{"compound": "tetragonal LaPtGe3", "space_group": "#107", "system": "H(i) defect", "method": "PBE", "binding energy of one added H atom [eV]": -0.82, "volume that one added H atom takes up [Å³]": 4.6, "change of the cell's net moment with one H atom added [μB]": 0.00}
{"compound": "hexagonal Ba2PtGe3 (11-21) surface", "space_group": "#191", "method": "r2SCAN", "surface energy [J/m²]": 0.75}
{"compound": "tetragonal LaPt2Al2", "space_group": "#139", "method": "r2SCAN", "density [g/cm³]": 9.83, "energy above competing phases [meV/atom]": -33, "cohesive energy [eV/atom]": 5.70, "states at Fermi level [per eV per atom]": 0.62}
{"compound": "tetragonal CaZnSe2", "space_group": "#115", "method": "r2SCAN+rVV10", "volume [Å³ per atom]": 23.4}
{"compound": "vacancy-ordered double perovskite Cs2ZrCl6", "method": "HSE06", "calculated least direct gap [eV]": 4.97, "measured": "Cs2ZrCl6 (Fm-3m): optical gap = 4.77 eV (nanostructure, UV-visible absorption onset)"}
{"compound": "orthorhombic CrTiO5", "space_group": "#36", "method": "HSE06", "calculated band gap [eV]": 3.07}
{"compound": "I-Cu2WS4", "method": "r2SCAN+rVV10", "density [g/cm³]": 4.96, "cohesive energy [eV/atom]": 4.64}
{"compound": "tetragonal BaBe2N2 (001) surface", "space_group": "#140", "method": "r2SCAN+rVV10", "ionization potential [eV]": 1.29}
{"compound": "tetragonal Pb2BiF7", "space_group": "#79", "method": "r2SCAN", "volume [Å³ per atom]": 15.3}
{"compound": "monoclinic Zn2ZrTiN4 (010) surface", "space_group": "#7", "method": "r2SCAN+rVV10", "semilocal electron affinity [eV]": 3.02, "semilocal ionisation energy [eV]": 4.87}
{"compound": "chloromagnesite (MgCl2)", "method": "r2SCAN", "electronic permittivity by r2SCAN": 2.76}
{"compound": "Y3CuAg2In3", "space_group": "P-62m", "method": "r2SCAN", "net magnetic moment [μB per atom]": 0.00}
{"compound": "orthorhombic SrZn2O3", "space_group": "#71", "method": "r2SCAN", "binding energy of a hydrogen-like donor [meV]": 12.99, "orbital radius of a hydrogen-like donor [Å]": 27.0, "static permittivity that screens a point charge": 20.5}
{"compound": "orthorhombic Sr3Al2Sn2 (010) surface", "space_group": "#71", "method": "PBE", "surface energy [J/m²]": 0.35}
{"compound": "silver Σ5(310) tilt boundary with boron and zirconium impurities", "method": "PBE", "boundary energy [J/m²]": -0.451, "work of separation [J/m²]": 1.75, "boundary expansion [Å]": 1.08}
{"compound": "TlAlTe2", "space_group": "I4/mcm", "system": "(110) surface", "method": "r2SCAN+rVV10", "ionisation energy by the slab's functional [eV]": 4.57, "electron affinity by the slab's functional [eV]": 3.70}